At the r2SCAN+rVV10 level, BaSrCuGe [R3m, no. 160] shows a calculated band-gap energy of 0.0 eV.
Experiment gives CuAlSe2 (I-42d) a band gap of 2.67 eV (295 K). According to DFT (r2SCAN), chalcopyrite CuAlSe2 has a calculated band-gap energy of 1.5 eV.
According to hybrid DFT (HSE06), a substitutionally disordered alloy of Zn(V0.875Al0.125)2O4 [I4_1/a, no. 88] has a calculated band-gap energy of 2.7 eV.
At the r2SCAN+rVV10 level, ordered CdTe0.75Se0.25 [R3m, no. 160] shows a calculated band-gap energy of 0.8 eV.
Experiment gives CuGaTeSe (I-42d) a band gap of 1.4 eV (film, optical transmittance and reflectance). At the hybrid DFT (HSE06) level, a substitutionally disordered alloy of CuGaTeSe [I-42d, no. 122] shows a calculated band-gap energy of 1.2 eV.
According to r2SCAN+U, CuCoF6 [P-1, no. 2] has a calculated band-gap energy of 1.5 eV.
According to r2SCAN+U, Ba2LaTi3O9 [Cmmm, no. 65] has a calculated band-gap energy of 0.0 eV.
At the hybrid DFT (HSE06) level, a substitutionally disordered alloy of CuAl0.233Sc0.767O2 [R-3m, no. 166] shows a calculated band-gap energy of 3.5 eV.
At the hybrid DFT (HSE06) level, a substitutionally disordered alloy of Ni0.5Mg0.5MoO4 [P2/c, no. 13] shows a calculated band-gap energy of 3.5 eV.
When MoP (P-6m2) is measured, the band gap is 0 eV (a metal, no gap). According to DFT (r2SCAN), MoP [I4_1md, no. 109] has a calculated band-gap energy of 0.0 eV.
According to hybrid DFT (HSE06), a substitutionally disordered alloy of Sc0.625Y0.375VO4 [I4_1/amd, no. 141] has a calculated band-gap energy of 4.3 eV.
According to DFT (r2SCAN), monoclinic CuF2 [P21/c] has a calculated band-gap energy of 1.4 eV.
Experiment gives MoTe2 (1T', P21/m) an optical gap of 0.06 eV (monolayer, mechanically exfoliated, approximate, FTIR absorption). At the r2SCAN+rVV10 level, monoclinic MoTe2 shows a calculated band-gap energy of 0.0 eV.
At the r2SCAN+rVV10 level, Ba6RhO2 [C2/m] shows a calculated band-gap energy of 0.0 eV.
According to DFT (r2SCAN), Sc3As2S [P-3m1, no. 164] has a calculated band-gap energy of 0.0 eV.
According to hybrid DFT (HSE06), a substitutionally disordered alloy of CdZnTe (Cd fraction 0.257) [F-43m, no. 216] has a calculated band-gap energy of 2.1 eV.